{"formula": "L12 Ni₃Ge(211)", "xc": "DFT-r2SCAN", "γ_surf [J m⁻²]": 2.12}
{"formula": "NiWO4", "sg": "P2/c", "xc": "DFT-r2SCAN", "maximum local magnetic moment [μ_B]": 1.63, "μ0M [T]": 0.00, "magnetic energy difference ΔE = E_other − EFM (lowest-energy other order) [meV per magnetic atom]": -16, "expt.": "ordered moment 2.25 μB (for Ni, by neutron diffraction, on a single crystal)"}
{"formula": "Ruddlesden-Popper Sr₃Fe₂O₆", "sg": "I4/mmm, No. 139", "xc": "r2SCAN+U", "net magnetic moment per magnetic atom with unconstrained spin directions [μ_B]": 0.00}
{"formula": "beta-strontium carbodiimide", "xc": "diffusion Monte Carlo on cohesion (with LDA's fixed nodes, against r2SCAN)", "diffusion Monte Carlo correction to the cohesive energy [eV atom⁻¹]": -0.04}
{"formula": "YNiC", "sg": "P4₂/mmc, No. 131", "case": "compare: mixture", "xc": "DFT (LDA)", "volume in the local-density approximation [A^3/atom]": 14.38, "E_form calculated within the LDA [eV atom⁻¹]": -0.451}
{"formula": "La₄As₃(110)", "sg": "I4̄3d, No. 220", "xc": "r2SCAN+rVV10", "γ_surf [J m⁻²]": 1.13}
{"formula": "gupeiite (triiron silicide)", "case": "(111) slab", "xc": "DFT-r2SCAN", "γ_surf [J m⁻²]": 2.38}
{"formula": "NaLuTi₂O₆", "sg": "Pmn2₁, No. 31", "xc": "DFT-r2SCAN", "calculated energy band gap [eV]": 2.93}